Computed values

Within TASK, wurtzite CdTe [P63mc] (+3% biaxial strain in the (11-20) plane) is found to have a calculated lowest direct band-gap energy E_dir of 1.632 eV. When CdTe (wurtzite, P63mc) is measured, the band gap is 1.53 eV (nanostructure, micro-photoluminescence).